According to r²SCAN+rVV10, a neutral oxygen interstitial (O_i) in rutile ruthenia (in the ruthenium-rich limit, using a cell of 24 atoms) (remark: doubtful: it includes the strain energy of another functional's geometry) has a formation energy E_f of 5.0 eV.

According to PBEsol, a cadmium substitutional on indium (CdIn) in ordered Sc0.75In0.25N in P4/mmm, no. 123 (1 of 4 replaced) has an a-axis length of 3.183 angstrom, a c-axis lattice parameter of 9.159 angstrom, an average distance from the impurity site to the 6 nearest atoms of 2.342 angstrom and a volume change per atom of 0.279 %.

At the PBE level, a (110)-oriented zinc-blende boron monophosphide surface in F-43m, no. 216 (16.0 Å thick layer) shows an ionisation energy of 5.5 eV.

According to PBE, a (10-10)-oriented α-ditantalum carbide surface (10.7 Å thick layer) has a work function Φ of 3.1 eV.

At the PET-OMat-S (machine-learned potential) level, a (001)-oriented Ga2Ni3Sn2 surface in C2/m, no. 12 (14.7 Å thick layer) shows a surface energy of 0.8 J/m2.

According to LDA, Mg2SiGeN4 in Pc has a hole effective mass (harmonic mean over directions) of 1.633 m0 and a mixing energy relative to MgGeN2 and MgSiN2 in the Pna21 structure of 2.283 meV/atom.

At the r2SCAN level, the (010) surface of Ga2Al3P4As in Cm (7.8 Å film) (remark: doubtful: it includes the strain energy of another functional's geometry) shows a surface energy of 0.9 J/m2.

Measurements on undoped AlP (F-43m) find a band gap of 2.5 eV (0 K). According to r2SCAN, a neutral aluminum interstitial (Al_i) in zinc-blende aluminum monophosphide in F-43m, no. 216 (cell size N_atoms = 54) (remark: doubtful: the moment doesn't fit the electron count, so bands are partly filled on this k-mesh) has a theoretical widest band gap in the vicinity of the Fermi level of 1.401 eV and a theoretical E_gap (HOMO-LUMO) of 0.000 eV.

According to PBEsol, Ag3ClF2 in I4/mmm, no. 139 has an ω_max(Γ) of the simulation cell of 306.0 cm-1.

At the SevenNet-l3i5+D3(BJ) (machine-learned potential) level, Cu2InGaO4 in Pnnm shows a compression modulus of 150 GPa.

According to revTPSS, I substituting for Se in MgZn2S2Se in P3m1 (under +1.5% of biaxial strain in the (0001) plane (on the ordered crystal's own axes), 1 in 4) (remark: doubtful: it includes the strain energy of another functional's geometry) has a substitution energy of 2.0 eV.

At the PBEsol level, the (100) surface of InGa2N3 in Cmc21 (14.9 Å film) shows a theoretical min. direct gap of 1.171 eV.

According to PBE, a tantalum substitutional on niobium (TaNb) in δ′-niobium(III) nitride (1 of 18 replaced) has an a-axis length of 2.982 angstrom, a c-axis lattice parameter of 5.564 angstrom, an average distance from the impurity site to the 6 nearest atoms of 2.201 angstrom and a volume change per atom of 0.028 %.

According to LDA, N substituting for O in rutile SnO2 in P42/mnm (under +3% of biaxial strain in the (001) plane, 6.25% N) has a net spin magnetic moment per cell of 1 Bohr magnetons and a largest on-site spin moment of 0.665 Bohr magnetons.

At the r²SCAN+SOC level, the (100) surface of Ru3Pt in Imm2 (8.1 Å film) shows a theoretical band gap of 0.0 eV.

Experiment gives Sn (I41/amd) a volume of 27.06 Å³/atom (298 K, diffraction). According to PBE, Sn (elemental tin) in Cmce, no. 64 has a volume of 28 Å3/atom.

At the r2SCAN level, CdSb2Sn in R3m, no. 160 shows an electronic density of states near the Fermi level (within about 0.4 eV) of 0.194 states/eV per atom.

According to PBE, the (10-10) surface of 2H-SiC in P63mc (21.4 Å film, hydrogen-capped) has an ionisation energy of 4.9 eV.

According to PBE, a (100)-oriented surface of BaTa2O6 (barium metatantalate) in Pbam, no. 55 (12.2 Å thick layer) has a CBM depth below vacuum of 3.0 eV.

According to LDA, a manganese substitutional on molybdenum (MnMo) (site 1 of 2) in MoN (molybdenum mononitride) in P63/mmc, no. 194 (dopant: Mn, 25%) has an electronic density of states near the Fermi level (within about 0.4 eV) of 0.494 states/eV per atom, a spin polarisation of the electronic states near the Fermi level of 20.40 %, a net spin magnetic moment per cell of 2.036 Bohr magnetons and a largest on-site spin moment of 1.892 Bohr magnetons.

Experiment gives InMnNi2 (Fm-3m) a volume of 13.96 Å³/atom (diffraction). At the PBE level, Heusler InMnNi2 shows a volume of 14 Å3/atom.

At the PBEsol level, Rb2PbSnCl6 in P4/m shows a volume of 32 Å3/atom.

At the r2SCAN level, Al2NbRuTi in I4mm, no. 107 shows an a-axis length of 3.089 angstrom, a c-axis lattice parameter of 16.21 angstrom, a density ρ of 6.354 g/cc, an avg. NN distance r_NN of 2.654 angstrom and a shortest interatomic distance d_min of 2.566 angstrom.

According to PBE+D3(BJ), the (100) surface of Li2GeO3 in Cmc21 (4.8 Å film) has a CBM depth below vacuum of 2.1 eV.

At the r2SCAN level, a neutral vacant vanadium site (Va_V) in rutile vanadium(IV) oxide (in the oxygen-rich limit, using a cell of 24 atoms) (remark: doubtful: it includes the strain energy of another functional's geometry) shows a formation energy E_f of -2.8 eV.

At the PBE level, the (0001) surface of NbMo2 in P-3m1 (11.2 Å film) shows an avg. NN distance r_NN of 2.648 angstrom, a vertical distance between the film's topmost and bottommost nuclei of 9.670 angstrom and a shortest interatomic distance d_min of 2.478 angstrom.

At the PBE level, a neutral Cu interstitial in Li16Nb2N8O in R-3 (27-atom cell, from the pure elements) shows a formation energy E_f of 3.9 eV.

At the r2SCAN level, a sheet of Ge2SbScSe5 in P3m1, no. 156 (1-layer) (remark: doubtful) shows an ionisation energy of 6.4 eV.

According to optB88-vdW, a neutral tellurium-on-selenium antisite defect (TeSe) (site 1 of 3) in a sheet of InSb3Se3Te3 (vs. pure elements, 20 atoms/cell) (remark: doubtful: it includes the strain energy of another functional's geometry) has a formation energy E_f of 0.4 eV.

Experimentally, bulk LaScO3 (Pnma) has a band gap of 6.0 eV (onset of optical conductivity). At the PBEsol level, a (001)-oriented orthorhombic lanthanum scandium oxide surface in Pnma, no. 62 (8.5 Å thick layer) shows a theoretical min. direct gap of 3.566 eV.

At the PBE level, a (110)-oriented AuPt surface in P4/mmm, no. 123 (6.0 Å thick layer) shows an avg. NN distance r_NN of 2.814 angstrom, a vertical distance between the film's topmost and bottommost nuclei of 4.201 angstrom and a shortest interatomic distance d_min of 2.758 angstrom.

At the PBE level, the (111) surface of L12 LaSn3 in Pm-3m (8.3 Å film) shows a work function Φ of 3.8 eV.